First-principles data

triclinic ordered CaZn1.5Cd0.5Se2Te (space group P1) by MACE-MPA-0+D3(BJ) (machine-learned potential) -> cell volume per atom 26.2 Å3/atom
trigonal TiSnTaSe6 (space group P3m1) by HSE06+D3(BJ) (remark: without LO-TO splitting) -> highest-frequency Γ mode without LO–TO splitting 332 cm-1
HfNb2Mo (space group P4/mmm), +1.5% shear strain between [001] and [100] by r2SCAN -> average DOS within approximately ±0.2 eV of the Fermi level 1.164 states/eV per atom, mean carrier speed at the Fermi energy 4.281 10⁵ m/s, strain energy 0.120 meV/atom, τ_shear 0.267 GPa
rhombohedral NiCN2 (space group R-3m), -4.5% (0001) biaxial strain, out-of-plane dimension fixed by GAM -> net magnetic moment μ 0.00 Bohr magnetons per atom
Ga4NPAs2 (space group I-4) by PBEsol (remark: without LO-TO splitting) -> highest-frequency Γ mode without LO–TO splitting 530 cm-1
orthorhombic NbC (space group Amm2) by r2SCAN -> average DOS within approximately ±0.4 eV of the Fermi level 0.721 states/eV per atom, ω_max(Γ) of the simulation cell 545.6 cm-1
orthorhombic In4P2NSb (space group Pmm2) by r2SCAN -> cell volume per atom 24.7 Å3/atom
NaCl-type GaTe, -3% [111] uniaxial strain by optB88-vdW -> average DOS within approximately ±0.2 eV of the Fermi level 0.440 states/eV per atom, mean carrier speed at the Fermi energy 10.36 10⁵ m/s, strain energy 3.859 meV/atom, uniaxial stress σ (positive in tension) -1.577 GPa
NbVW2 (space group Cmmm) by r2SCAN -> e-ph coupling constant 0.367, electronic mean free path at room temperature 10.12 nm
BeCu2GeS4 (space group I-42m) by PBEsol+D3(BJ) (remark: doubtful: it includes the strain energy of another functional's geometry) -> heat of formation -0.58 eV/atom
monoclinic Ga3N2Sb (space group Cm) by r2SCAN -> density ρ 6.107 g/cm³, average distance from each atom to its closest neighbor 2.042 Å, lattice parameter a 17.38 Å, b-axis lattice constant 3.188 Å, c lattice constant 7.092 Å, lattice angle β of the conventional cell 96.56 °
orthorhombic BaH2 by r2SCAN -> cell volume per atom 18.4 Å3/atom; vs measured: volume = 18.54 Å³/atom (diffraction)
trigonal Al2B2P3As (space group P3m1), [0001], [11-20] shear strain component = +3% by HISS -> calculated minimum direct band gap 1.436 eV, strain energy 2.472 meV/atom, τ_shear 1.611 GPa
tetragonal ordered LaW2Si0.5Ge1.5C (space group I4mm) by r2SCAN -> average DOS within approximately ±0.4 eV of the Fermi level 0.404 states/eV per atom, ω_max(Γ) of the simulation cell 728.9 cm-1, mixing energy relative to LaW2Si2C and LaW2Ge2C in the P4/mmm structure -2.751 meV/atom
Mg2CdZnS4 (space group P-42m) by PBE0-1/3 (remark: doubtful: it includes the strain energy of another functional's geometry) -> mixing energy relative to Mg3ZnS4 and Cd3ZnS4 in the P-43m structure -0.008 meV/atom
baddeleyite-type NbNO (space group P2_1/c) by r2SCAN -> lattice parameter a 4.982 Å, b-axis lattice constant 5.039 Å, c lattice constant 5.196 Å, density ρ 6.349 g/cm³, average distance from each atom to its closest neighbor 2.008 Å, lattice angle β of the conventional cell 99.71 °; vs measured: a = 4.97, b = 5.033, c = 5.193 Å (298 K, X-ray diffraction, on the paper's own axes)